Calculated properties

Calculations on Li1 Mg1 Na1 Se4 Sn2(10-17) [R3m] with r2SCAN+rVV10 yield a surface energy of 0.39 J/m2.

Calculations on Ba3Pt7Ag8 [P-62m] with r²SCAN yield a density of 11.78 g/cm³, an energy above competing phases of 32 meV/atom, a cohesive energy of 4.23 eV/atom and a states at Fermi level of 0.25 per eV per atom.

With r2SCAN+U+rVV10, we obtain for O5 S1 V1 [Cc] a volume of 11.4 Å³/atom. As measured, O5 S1 V1 (Pnma) has a volume of 11.72 Å³/atom (diffraction).

Calculations on brannerite-type ZnV2O6 [C2/m] with r²SCAN yield a hole self-trapping energy of 0.04 eV and a depth of the self-trapped hole's level of 0.65 eV.

Calculations on Bi2 Cs2 In1 Li1 [P-4m2] with r2SCAN+rVV10 yield a net magnetic moment of 0.00 μB/atom.

Calculations on Cl2 Cu1 Hg2 P1 [I-42d] with HSE06 yield a calculated least direct gap of 1.60 eV, a density of 5.85 g/cm³ and an energy above competing phases of 13 meV/atom.

Calculations on the (10-10) surface of La3AlTiS7 [P63] with r²SCAN yield an adsorption energy of whole CH4 in r2SCAN of -0.27 eV.

Calculations on ordered ZnTe0.5Se0.5 [I-42d] with the study of doping limits (r2SCAN+rVV10, against HSE06's band edges) yield a p-type doping limit above the valence-band top of -0.47 eV, a n-type doping limit below the conduction-band bottom of 0.23 eV and a higher doping limit of 0.23 eV.

With r2SCAN+rVV10, we obtain for Mo1 O18 Te5 [Pc] a calculated band gap of 2.06 eV.

Calculations on Al1 Ga1 S2 Se1 [P3c1] with r2SCAN+rVV10 yield a volume of 21.3 Å³/atom.

With r2SCAN+D4, we obtain for Bi2NbO5Cl [P-1] a net magnetic moment of 0.00 μB/atom.

Calculations on KHf2N3 [I4/mmm] with r²SCAN yield a density of 7.93 g/cm³, an energy above competing phases of 10 meV/atom and a cohesive energy of 6.26 eV/atom.

With the study of doping limits (r2SCAN+rVV10, against HSE06's band edges), we obtain for La3YS6 [P21/m] a p-type doping limit above the valence-band top of 0.35 eV and a n-type doping limit below the conduction-band bottom of -0.87 eV.

With r²SCAN, we obtain for Al5 Au16 Be10 Cd2 Ir10 Pt2 [I4/m] a bulk modulus of 180 GPa.

Calculations on Ga9 Rh3 Sc2(010) [C2/c] with r²SCAN yield a surface energy of 1.39 J/m2.

With r²SCAN, we obtain for B2 Ru1 Sc1(101) [Pnma] a work function of 2.94 eV.